Computed values

compound & space group & case & method & remark & result & measured \\
\hline
ferroelectric LiTaO3 & R3c & - & optB86b-vdW & - & ΔH$_{f}$ -2.87 eV/atom & formation enthalpy -1416 kJ/mol (rhombohedral, powder, 298 K, oxide melt solution calorimetry with thermochemical cycle) \\
orthorhombic BaV$_{2}$O$_{6}$·H$_{2}$O & P2$_{1}$2$_{1}$2$_{1}$, No. 19 & - & r²SCAN+D4 & - & bulk modulus 35 GPa & - \\
rhombohedral Ni$_{3}$TeO$_{6}$ & R3, No. 146 & - & PBE+D3 & D3 may have made this false & ΔH$_{f}$ -0.83 eV/atom & formation enthalpy -1.311 eV/atom (powder, 298 K, transpiration vapour pressure) \\
marcasite FeTe2 & Pnnm & - & AM05 & - & local spin moment on Fe 0.00 μB & - \\
orthorhombic Pb$_{4}$V$_{2}$O$_{4}$(Se$_{2}$O$_{5}$)(SeO$_{3}$)$_{4}$ & Fdd2, No. 43 & on the r2SCAN structure & PBEsol with its own U and V & - & calculated band gap E$_{g}$ 3.21 eV & - \\
Ir3Ge7-type Mo$_{3}$Sb$_{7}$ & - & - & optB88-vdW & - & a-axis length 9.691 angstrom & a = 9.551 Å (cubic Ir3Ge7-type, powder X-ray diffraction) \\
monoclinic Na$_{2}$CdGe$_{2}$Se$_{6}$ & Cc, No. 9 & on the r2SCAN+rVV10 structure & G0W0@r²SCAN & - & calculated band gap E$_{g}$ 3.04 eV & - \\
Tb4GaSbS9 & Aea2 & - & PBE0 & 4f levels left out & calculated band gap E$_{g}$ 3.82 eV & band gap 2.44 eV (orthorhombic) \\
LaOs2 & P63/mmc & - & HSE06+D3 & - & local spin moment on Os 0.19 μB & - \\
LuMnO3 & P63cm & - & HSE06+D3 & - & local spin moment on Mn 3.22 μB & ordered moment 3.3 μB (for Mn, 10 K, neutron powder diffraction) \\
Cr$_{2}$GeC MAX phase & P6$_{3}$/mmc, No. 194 & - & r²SCANh & in its own antiferromagnetic order & magnetic moment 0.00 μB/atom & - \\
orthorhombic Li$_{2}$GeO$_{3}$ & Cmc2$_{1}$, No. 36 & - & rev-vdW-DF2 & - & bulk modulus 72 GPa & - \\